| Compound | Space group | System | Method | Result | observed |
|---|---|---|---|---|---|
| Heusler FeCo2Si | - | +2.25% equibiaxial strain in (001) | HSE06 | magnetization M 1.50 μ_B/atom | unstrained FeCo2Si (L2_1 Heusler, Fm-3m): saturation moment per atom = 1.492 μB (5 K, SQUID magnetometry) |
| AlGaIn2Ca | I-4m2 | - | r²SCAN | volume 24.4 Å³ per atom | - |